First-principles data

When an In_Tl center in Tl (space group P6_3/mmc) (1 out of 36) is calculated with PET-OMat-S (machine-learned potential), the substitution energy is 0.04 eV.

When a two-dimensional (2D) nanosheet of Bi3SbS2Te4 (space group Cm) (2-layer stack) is calculated with PBE0@PBE, the theoretical band gap is 1.44 eV.

When the (100) surface of indium gallium phosphide (In2GaP3) (space group Imm2) (t_film = 4.0 Å) is calculated with HSE06@PBE, the electron affinity is 3.41 eV.

When zinc titanium antimonide (ZnTiSb2) (space group R3m) is calculated with PET-OMat-S+D3(BJ) (machine-learned potential), the volume is 24.0 Å³ per atom.

We ran GGA-PBEsol on the (100) surface of zirconium copper silicide (ZrCuSi2) (space group P4/nmm) (t_film = 5.5 Å) and found that its work function is 4.29 eV.

We ran PET-MAD-S 1.6 (machine-learned potential) on CuPt-ordered In2AsSb (space group R3m) and found that its energy of formation is -0.28 eV per atom.

We ran GGA-PBEsol on Lu4IrCuZn2 intermetallic (space group R-3m) and found that its bulk modulus is 95 GPa.

We ran GGA-PBEsol on an Ir_Co center (site 2 of 2) in FeCo3PtNi3 intermetallic (space group Pmm2) (dopant: Ir, 16.7%) and found that its lattice constant a is 3.552 Å, its lattice constant b is 5.102 Å, its lattice constant c is 5.043 Å, its mean distance from the doped site to its 12 nearest neighbours is 2.554 Å and its change in volume per atom is 2.503 %.

We ran DFT-LDA on the (100) surface of Ag2PdSn intermetallic (space group Pmmn) (t_film = 7.0 Å) and found that its work function is 4.79 eV.

We ran GGA-PBEsol on an I_Se center (site 4 of 4) in a sheet of BiSb3Se4Te2 (1 out of 8) (remark: doubtful) and found that its work function is 4.63 eV.

When a neutral Se vacancy (site 2 of 3) in Ga4TeSe3 (space group P3m1) (32-atom cell, from the pure elements) is calculated with PET-OMat-S+D3(BJ) (machine-learned potential), the defect formation energy is 2.90 eV.

We ran MACE-MPA-0 (machine-learned potential) on the (110) surface of MnFe2Ni3 intermetallic (space group Pmmm) (t_film = 6.1 Å) and found that its surface energy is 2.02 J/m².

We ran GGA-PBEsol on Nb(110) surface (t_film = 18.5 Å) and found that its density of states within about 0.2 eV of the Fermi level is 1.376 states/eV per atom.

When PdNi (space group R-3m) is calculated with DFT-LDA, the density of states within about 0.2 eV of the Fermi level is 1.649 states/eV per atom, the mean Fermi velocity is 2.845 10⁵ m/s, the spin polarisation near the Fermi level is -76.49 % and the largest spin moment on one atom is 0.794 μB.

When Al2PSb(11-20) surface (space group R3m) (t_film = 4.1 Å) is calculated with DFT-LDA, the ionization potential is 5.70 eV.

We ran GGA-PBE on the (100) surface of hafnium zirconium nitride (HfZr2N3) (space group C2/m) (t_film = 13.7 Å) and found that its work function is 2.35 eV.

We ran DFT-LDA on a two-dimensional (2D) nanosheet of SnPbSSe (remark: doubtful) and found that its electron affinity is 3.69 eV.

When the (110) surface of gallium arsenide (GaAs) (t_film = 4.0 Å) is calculated with GGA-PBE, the electron affinity is 3.47 eV. In experiments on the (110) surface of GaAs (F-43m), the electron affinity is 4.07 eV (single crystal, (110) face, photoelectric threshold minus gap).

We ran PBE+D2 on a two-dimensional (2D) nanosheet of β-ZrNCl (2-layer stack) and found that its electron affinity is 4.77 eV.

When a sheet of GeTiO3 is calculated with HSE03, the electron affinity is 3.71 eV.

We ran revPBE on C substituting for N (site 3 of 3) in Al5GaN6 (space group P31m) (5.56% C) and found that its net spin moment of the cell is 1 μB and its largest spin moment on one atom is 0.485 μB.

We ran GGA-PBEsol on a Cl_O center (site 1 of 2) in scandium bismuth iron oxide (ScBi2FeO6) (space group R3) (dopant: Cl, 16.7%) (remark: not the ground state) and found that its net spin moment of the cell is 4.009 μB and its largest spin moment on one atom is 3.172 μB.

We ran PET-MAD-S 1.6+D3(BJ) (machine-learned potential) on a neutral v_Cd center (site 1 of 4) in Cd4Hg2SSe5 (space group Cm) (36-atom supercell, referenced to the pure elements) and found that its defect formation energy is 3.07 eV.

We ran GGA-PBE on Ge3Sn(10-10) surface (space group P-3m1) (d_slab = 14.4 Å, hydrogen termination) (remark: doubtful: it includes the strain energy of another functional's geometry) and found that its surface energy relative to the bulk and H2 molecules is 0.326 J/m².

We ran HSE06@PBE on K2B2ZrO6 (space group R-3m) and found that its theoretical band gap is 5.62 eV.

We ran PET-MAD-S 1.6+D3(BJ) (machine-learned potential) on Mg2SnSiN4 (space group I-4) and found that its shear modulus (Hill average) is 86.34 GPa, its Young's modulus (Hill average) is 218.2 GPa, its elastic constant C11 is 230.4 GPa, its elastic constant C12 is 101.7 GPa, its elastic constant C13 is 128.9 GPa and its elastic constant C33 is 205.6 GPa.

When eta-AuSn4 (space group Ccce) is calculated with r²SCAN, the volume is 25.5 Å³ per atom. When AuSn4 (Aea2) is measured, the volume is 24.84 Å³/atom (diffraction).

We ran GGA-PBEsol on In2PAs(11-20) surface (space group R-3m) (t_film = 3.9 Å) and found that its work function is 4.67 eV.

We ran GGA-PBEsol on a (110) film of Co (about 9 Å thick, with Ni for the outermost Co) and found that its density of states within about 0.2 eV of the Fermi level is 1.250 states/eV per atom, its spin polarisation near the Fermi level is -73.86 % and its largest spin moment on one atom is 1.666 μB.

We ran optB86b-vdW on a two-dimensional (2D) nanosheet of WSTe (space group R3m) (1L nanosheet) and found that its theoretical smallest direct gap is 1.614 eV.

We ran r²SCAN on an O_N center (site 3 of 3) in hafnium zirconium nitride (Hf4ZrN5) (space group Immm) (dopant: O, 10%) and found that its lattice constant a is 3.205 Å, its lattice constant b is 4.524 Å, its lattice constant c is 16.02 Å, its mean distance from the doped site to its 6 nearest neighbours is 2.337 Å and its change in volume per atom is 0.133 %.

We ran GGA-PBE on a neutral Cr_In center in H2InCrO4 (space group Pm) (cell size N_atoms = 32) and found that its theoretical widest gap near the Fermi level is 1.099 eV and its theoretical gap between filled and empty levels is 1.099 eV.